First-principles data

Measurements on YPd2Sn (Fm-3m) find a resistivity of 70.45 μΩ cm (polycrystal, 300 K, ac van der Pauw four-probe).
Task: estimate the r²SCAN result for Heusler YPd2Sn.
Answer: room-temperature resistivity 100.8 μΩ cm

Q: What does GGA-PBEsol give for PtAuInSn in P3m1?
A: The room-temperature resistivity is 10.2 μΩ cm.

Q: What does GGA-PBEsol give for Sc4H7 in P-43m?
A: The room-temperature resistivity is 18.7 μΩ cm.

Q: What does GGA-PBEsol give for Zr4RhCu in I422?
A: The room-temperature resistivity is 101.8 μΩ cm.

Task: estimate the GGA-PBEsol result for Sr2Ga2I in P63/mmc.
Answer: room-temperature resistivity 95.2 μΩ cm

Q: What does GGA-PBEsol give for Pt2Be in I4/mmm?
A: The room-temperature resistivity is 4.7 μΩ cm.

Task: estimate the r²SCAN result for MgPd2Ga in Fm-3m.
Answer: room-temperature resistivity 9.3 μΩ cm

Task: estimate the GGA-PBEsol result for Mg2OsSi in P63/mmc.
Answer: room-temperature resistivity 28.4 μΩ cm

Task: estimate the GGA-PBEsol result for antiperovskite La3InN in Pm-3m.
Answer: room-temperature resistivity 33.3 μΩ cm

Task: estimate the r²SCAN result for Ti2BeAlB in Amm2.
Answer: room-temperature resistivity 21.3 μΩ cm

Task: estimate the r²SCAN result for CaTi2N3 in P-3m1.
Answer: room-temperature resistivity 70.3 μΩ cm

Q: What does GGA-PBEsol give for BaAu2H in P-6m2?
A: The room-temperature resistivity is 20.3 μΩ cm.

Task: estimate the GGA-PBEsol result for Ca2IrH6 in Fm-3m.
Answer: room-temperature resistivity 22.0 μΩ cm

Q: What does r²SCAN give for Ba2Al2I in P63/mmc?
A: The room-temperature resistivity is 97.9 μΩ cm.

Task: estimate the r²SCAN result for Li2PtAg2 in R-3m.
Answer: room-temperature resistivity 4.1 μΩ cm

Task: estimate the r²SCAN result for PdPtCuBe in P4/nmm.
Answer: room-temperature resistivity 5.1 μΩ cm

Task: estimate the GGA-PBEsol result for Ba3Ge2C6H3 in R3m.
Answer: room-temperature resistivity 20.7 μΩ cm

Experiment gives NbP (non-centrosymmetric tetragonal, I41md) a resistivity of 33 μΩ cm (single crystal, 300 K, electrical transport).
Task: estimate the r²SCAN result for niobium phosphide in P-6m2.
Answer: room-temperature resistivity 22.9 μΩ cm

Task: estimate the GGA-PBEsol result for Ta2GaC MAX phase in P63/mmc.
Answer: room-temperature resistivity 17.8 μΩ cm

Task: estimate the GGA-PBEsol result for ScCuZnAl in F-43m.
Answer: room-temperature resistivity 10.2 μΩ cm

Q: What does GGA-PBEsol give for Pt4Zn3Ge5 in P-43m?
A: The room-temperature resistivity is 28.9 μΩ cm.

Q: What does GGA-PBEsol give for BaRh2Ge2 in I4/mmm?
A: The room-temperature resistivity is 19.7 μΩ cm.

Task: estimate the GGA-PBEsol result for Mg2Rh3Al2 in I4/mmm.
Answer: room-temperature resistivity 3.3 μΩ cm

Q: What does GGA-PBEsol give for Li2Ag5In in I4/mmm?
A: The room-temperature resistivity is 5.8 μΩ cm.